Calculated properties

r²SCAN run on tetragonal GeNb4Zn (#124) finished: 4d-projected electron count per Nb site in the occupied bands = 4.3, EF-referenced center of mass of the occupied Nb 4d partial DOS = -1.97 eV, 3d-projected electron count per Zn site in the occupied bands = 9.9, EF-referenced center of mass of the occupied Zn 3d partial DOS = -7.30 eV, 4s-projected electron count per Ge site in the occupied bands = 1.2, EF-referenced center of mass of the occupied Ge 4s partial DOS = -9.66 eV
r2SCAN+rVV10 shifted to the HSE06 gap run on monoclinic C2HAg2ClN2S2 (#14) finished: direct absorption onset at α = 1 μm⁻¹ = 3.24 eV, theoretical excess of the optical onset over the energy gap = 0.04 eV, direct absorption onset at α = 10 μm⁻¹ = 3.42 eV, absorption coefficient at 589 nm from direct transitions = 0.00 per μm, ideal solar conversion efficiency of a 0.5 micron thick PV cell without phonon-assisted absorption = 2.5 %
r²SCAN run on AuSe2 (P21/m) finished: reflectance dip wavelength = 740 nm, dip reflectance = 43 %
r²SCAN run on Mg3PtAu2 (P4/mmm) finished: density of states at the Fermi energy including spin-orbit interaction = 0.30 per eV per atom
r²SCAN run on hexagonal MgP4Rh6 (#187) finished: bare intraband plasma frequency ħω_p = 2.69 eV, fraction of incident sunlight absorbed by an opaque specimen = 49 %, visible transmittance T_vis at a film thickness of 10 nm = 26 %, interband ε2 averaged over 800–2500 nm = 28
r²SCAN run on tetragonal Pt4Rh5Ti4 (#87) finished: elastic tensor component C11 = 322 GPa, elastic tensor component C12 = 169 GPa, elastic tensor component C13 = 195 GPa, elastic tensor component C33 = 325 GPa, elastic tensor component C44 = 136 GPa, elastic tensor component C66 = 104 GPa
r²SCAN run on tetragonal Ba3Nb4O15Zr (#100) finished: Zr-site Vzz = -11.8 ×10²¹ V/m², asymmetry parameter of the electric field gradient at Zr = 0.66, magnitude of the Zr quadrupole coupling constant = 50.4 MHz, highest pure quadrupole resonance frequency of zirconium = 14.1 MHz, Nb-site Vzz = -9.29 ×10²¹ V/m², asymmetry parameter of the electric field gradient at Nb = 0.04
r²SCAN run on MgAgSb (I-4c2) finished: V/N = 22.4 A^3/atom [experiment: volume = 22.27 Å³/atom (diffraction)]
r²SCAN run on rhombohedral Cu2MgPdSc4 (#166) finished: PDOS(EF) of scandium 3d orbitals per eV per atom of Sc = 0.93, PDOS(EF) of palladium 4d orbitals per eV per atom of Pd = 0.14, PDOS(EF) of copper 3d orbitals per eV per atom of Cu = 0.10
r²SCAN run on tetragonal Mo4W3 (#139) finished: bulk modulus B0 = 292 GPa
r2SCAN+U run on tetragonal CrHfO6Ti (#102) finished: magnitude of the Hf quadrupole coupling constant = 1426 MHz, highest pure quadrupole resonance frequency of hafnium = 305 MHz, Ti-site Vzz = 2.65 ×10²¹ V/m², asymmetry parameter of the electric field gradient at Ti = 0.20, magnitude of the Ti quadrupole coupling constant = 15.8 MHz, highest pure quadrupole resonance frequency of titanium = 3.38 MHz
r2SCAN+U run on triclinic Ba2F12V3 (#2) finished: ⟨q_Bader⟩(Ba) = 1.77 e, ⟨q_Bader⟩(V) = 1.96 e, ⟨q_Bader⟩(F) = -0.79 e
r2SCAN+SOC run on half-Heusler AsMnNi finished: orbital contribution to the Mn magnetic moment with spins oriented along the a axis = 0.012 Bohr magnetons, orbital contribution to the Ni magnetic moment with spins oriented along the a axis = 0.004 Bohr magnetons
r²SCAN run on tetragonal Ca2Ge3MgPd4 (#115) finished: hyperbolic spectral bandwidth Δ(ħω) = 0.00 eV, interband ε2 averaged over 800–2500 nm = 35
r2SCAN+rVV10 shifted to the HSE06 gap run on monoclinic Cs4O4Ru (#12) finished: n(589 nm) at 39° from the a axis = 2.02, refractive index for 589 nm light polarised at an angle of 22° to the b-axis = 2.34, RI at 589 nm (49° from the c axis) = 2.51
r²SCAN run on orthorhombic Ag6Au5Pt (#71) finished: volume-normalised absorption cross-section of a small spherical particle in water over 400–700 nm = 29 μm²/μm³, volume-normalised absorption cross-section of a small spherical particle in water over 700–1350 nm = 2.4 μm²/μm³
r²SCAN run on K2BaCr2O8 (R-3m) finished: energy separation ΔE to the next valence band = 0.06 eV
r²SCAN run on tetragonal Co4Ge4La (#87) finished: La-site Vzz = 13.1 ×10²¹ V/m², asymmetry parameter of the electric field gradient at La = 0.00, magnitude of the La quadrupole coupling constant = 65.4 MHz, highest pure quadrupole resonance frequency of lanthanum = 14.0 MHz, Co-site Vzz = -5.50 ×10²¹ V/m², asymmetry parameter of the electric field gradient at Co = 0.10
r²SCAN run on monoclinic Ca4Pd4Si3 (#15) finished: ⟨q_Bader⟩(Ca) = 1.38 e, ⟨q_Bader⟩(Pd) = -1.12 e, ⟨q_Bader⟩(Si) = -0.34 e
r²SCAN run on monoclinic FORh (#4) finished: bulk modulus B0 = 144 GPa
r²SCAN run on CeCu2Ge2 (I4/mmm) finished: 4s-projected electron count per Ge site in the occupied bands = 1.4, EF-referenced center of mass of the occupied Ge 4s partial DOS = -9.10 eV, 4p-projected electron count per Ge site in the occupied bands = 3.1, EF-referenced center of mass of the occupied Ge 4p partial DOS = -3.25 eV
r2SCAN+rVV10 run on trigonal Mn3Si2Te6 (#163) finished: 3d-projected electron count per Mn site in the occupied bands = 5.4, Mn 3d-band center vs. VBM (occupied states) = -3.53 eV, 3p-projected electron count per Si site in the occupied bands = 2.6, 5s-projected electron count per Te site in the occupied bands = 1.8, Te 5s-band center vs. VBM (occupied states) = -11.44 eV, 5p-projected electron count per Te site in the occupied bands = 4.6
r2SCAN+rVV10 run on orthorhombic CsGaSnTe3 (#63) finished: average Bader volume of Cs = 39.9 Å³, average Bader volume of Ga = 18.0 Å³, average Bader volume of Sn = 24.2 Å³, average Bader volume of Te = 46.0 Å³
r2SCAN+U run on orthorhombic DyH3NiO7S (#62) finished: Ni-site Vzz = 5.36 ×10²¹ V/m², asymmetry parameter of the electric field gradient at Ni = 0.60, magnitude of the Ni quadrupole coupling constant = 21.0 MHz, highest pure quadrupole resonance frequency of nickel = 11.1 MHz, S-site Vzz = -1.01 ×10²¹ V/m², asymmetry parameter of the electric field gradient at S = 0.41